{"compound": "Cr1 O2 S3 Sb2", "space_group": "I4/mmm, #139", "method": "DFT-LDA", "density of states N(E) averaged over approximately E_F ± 0.2 eV [states/eV per atom]": 0.573, "spin polarization around the Fermi energy [%]": 28.58, "maximum spin magnetic moment on a single atom [Bohr magnetons]": 3.012}
{"compound": "Mo1 Na2 O2 S2", "space_group": "C2/c, #15", "method": "DFT (PBEsol)", "average volume per atom [Å³ per atom]": 20}
{"compound": "Cd1 Mg1 Pb1 Sn1 Te4", "space_group": "P2/m, #10", "method": "DFT (PBEsol)", "bulk modulus B [GPa]": 49}
{"compound": "Al1 Pt3", "space_group": "Pm-3m, #221", "system": "+0.8% (110) biaxial strain", "method": "r²SCAN-L", "average volume per atom [Å³ per atom]": 15}
{"compound": "Ca2 Hf2 O7 Sr1", "space_group": "I4/mmm, #139", "method": "DFT (r2SCAN)", "average volume per atom [Å³ per atom]": 14}
{"compound": "Ba1 Li1 P1", "space_group": "P63/mmc, #194", "method": "TPSS", "enthalpy of formation [eV atom⁻¹]": -1.0}
{"compound": "Al1 Pd1 Si2 Sr1", "space_group": "I-4m2, #119", "method": "DFT (PBEsol)", "enthalpy of formation [eV atom⁻¹]": -0.6}
{"compound": "K2RbTlI4", "space_group": "P2/m", "method": "DFT (PBEsol)", "enthalpy of formation [eV atom⁻¹]": -1.4}
{"compound": "CaO2", "space_group": "C2/c", "system": "-3% biaxial strain in the (001) plane", "method": "evGW@r²SCAN", "calculated smallest direct gap [eV]": 7.394}
{"compound": "Au3NbTe4", "space_group": "P-43m", "method": "DFT-LDA", "wavenumber of the lowest-lying optical phonon at the Brillouin zone centre (negative if imaginary) [cm-1]": 39.55}
{"compound": "P2 Te5", "space_group": "Fdd2, #43", "method": "DFT (r2SCAN)", "remark": "doubtful: it relaxed to a cell whose proportions differ from the given one's by over 8%; without LO-TO splitting", "ω_max(Γ) [cm-1]": 331}
{"compound": "Ca1 Mg2 Sb2", "space_group": "P-3m1, #164", "method": "DFT (r2SCAN)", "average lattice thermal conductivity at 300 K [W/m-K]": 5.490, "phonon thermal conductivity κ_ph in the plane normal to c at 300 K [W/m-K]": 5.723, "κ_ph ∥ c at 300 K [W/m-K]": 5.024, "isotopically pure lattice thermal conductivity κ_pure at 300 K, averaged over x, y and z [W/m-K]": 5.565, "experiment": "thermal conductivity = 4.55 W/(m K) (polycrystal, 295 K, laser flash)"}